[r2SCAN, against HSE06's band edges] strontium molybdenum oxide Sr3MoO6 [R-3], W substitutional on Mo: photon energy ħω_max at the maximum of the defect emission band = 1.72 eV, classical carrier capture barrier ΔE_b = 0.53 eV
[DFT (r2SCAN)] magnesium tantalum nitride Mg2TaN3 [C2/m], (1 0 -1) surface: ionization potential = 4.5 eV
[DFT (r2SCAN)] rubidium manganese arsenide Rb2MnAs2 [Ibam]: density = 3.77 g cm⁻³, E_compound − E_competing phases = 102 meV/atom, atomisation energy per atom = 2.61 eV atom⁻¹, electronic density of states at the Fermi level N(E_F) = 0.43 per eV per atom
[r2SCAN+rVV10] Au3In20VSe32 [Cm]: enthalpy of formation = -0.6 eV atom⁻¹
[HSE06+MBD-FI (on r2SCAN+rVV10's structures)] β-GaS [P6_3/mmc], scheme: MBD-FI, parts: layers: interlayer binding energy (HSE06+MBD-FI) = 12.6 meV Å⁻²
[DFT (r2SCAN)] Ba7CaO72Te8W16 [Cm]: cell volume per atom = 15 Å3/atom
[PBE0] B16BiCa7O48Zr8 [P-1] (remark: the magnetic order is undecided): highest magnetic moment on any atom = 0.21 μ_B, magnetic polarization J = 0.01 T
[DFT (r2SCAN)] NaBaGe [Cmcm]: bulk modulus B = 18 GPa
[DFT (r2SCAN)] titanium palladium oxide Ti3PdO [Cmcm]: density = 6.48 g cm⁻³, E_compound − E_competing phases = 27 meV/atom, atomisation energy per atom = 5.60 eV atom⁻¹, electronic density of states at the Fermi level N(E_F) = 0.69 per eV per atom
[r2SCAN+rVV10, against HSE06's band edges] indium telluride In7Te10 [R32], P substitutional on Te: E_C − E_D = 0.51 eV, acceptor ionization energy ΔE_A from the valence band edge = 1.21 eV, deepest defect level measured from the nearest band edge = 0.51 eV
[DFT (r2SCAN)] barium palladium indium silicide BaPdIn2Si [I4mm]: magnetic moment = 0.0 μB per atom
[DFT (r2SCAN)] La-Au compound La5Au2 [C2/c], (1 1 -1) surface: surface formation energy = 0.8 J/m^2
[the study of a defect in DD-RSH-CAM (with r2SCAN+rVV10's lattice and size correction)] beta-InSe, Se self-interstitial: DD-RSH-CAM donor ionization energy = 1.48 eV, distance of the deepest charge transition level from the closer band edge, calculated with DD-RSH-CAM = 0.07 eV
[DFT (r2SCAN)] cobalt boride CoB [Pnma], interstitial Cl atom (remark: with one B atom pushed out of its site): relaxation volume of one Cl interstitial = 21.8 Å^3
[DFT (r2SCAN)] Sc-Ir-Al compound ScIrAl [Pnma], (1 0 2) surface: surface formation energy = 1.8 J/m^2
[revTPSS] Ca-Pt-Ga compound Ca3Pt3Ga [Cmcm]: enthalpy of formation = -0.8 eV atom⁻¹
[DFT (r2SCAN)] Nb-Co-Ga compound Nb2Co3Ga [P6_3/mmc]: bulk modulus B = 189 GPa
[DFT (r2SCAN)] Ba-Ac-Pt compound Ba2AcPt [Pnma]: density = 6.90 g cm⁻³, atomisation energy per atom = 3.86 eV atom⁻¹
[DFT (PBEsol)] titanium vanadium carbide Ti3VC4 [Cmmm] (remark: 100% if the elements aren't told apart): percentage of total facet area from the dominant form in the equilibrium morphology = 68 %
[DFT (r2SCAN)] CaGeSe2 [Pm]: density = 4.40 g cm⁻³, E_compound − E_competing phases = 39 meV/atom, atomisation energy per atom = 4.00 eV atom⁻¹
[hybrid DFT (HSE06)] potassium aluminum molybdenum oxide KAlMo2O8 [P-3m1]: theoretical bandgap = 5.4 eV
[DFT (r2SCAN)] hafnium titanium germanide HfTi2Ge [Cmcm], (1 3 1) surface: work function φ = 4.3 eV
[r2SCAN+rVV10] BO6Sc3 [Cmc2_1]: shear modulus G = 89 GPa, elastic modulus = 229 GPa
[r2SCAN+rVV10] BaSn2 [P-3m1], (11-22) surface: surface formation energy = 0.6 J/m^2
[DFT (r2SCAN)] bismuth indium telluride BiInTe [P-3m1], (10-10) surface (remark: perhaps lowered by a distortion): surface formation energy = 0.4 J/m^2
[DFT (r2SCAN)] DyCu5Ga7 [Imm2], (101) surface: surface formation energy = 1.0 J/m^2
[DFT (r2SCAN)] calcium iron boride CaFe4B4 [P4_2/n], (1 0 0) surface: work function φ = 2.9 eV
[hybrid DFT (HSE06)] Bi2O13P4 [C2/c]: theoretical minimum direct band gap = 6.37 eV, theoretical band gap including spin-orbit coupling = 5.32 eV
[HSEsol] zincblende PbTe, no spin: theoretical minimum direct band gap = 1.54 eV, density = 5.95 g cm⁻³ [measured: PbTe (altaite, Fm-3m): density 8.164 g/cm³ (293 K); PbTe (rocksalt, Fm-3m): smallest direct gap 0.32 eV (300 K)]
[r2SCAN+rVV10] CdSSe4Zn4 [I-4]: density = 5.26 g cm⁻³, E_compound − E_competing phases = 12 meV/atom, atomisation energy per atom = 3.02 eV atom⁻¹
[RPBE] B2 NdZn (1 1 0) surface: DFT-RPBE adsorption energy E_ad of molecularly adsorbed N2 = -0.27 eV
[DFT (r2SCAN)] cerium nickel silicide CeNi2Si2 [I4/mmm]: cell volume per atom = 15 Å3/atom [measured: volume 15.60 Å³/atom (diffraction)]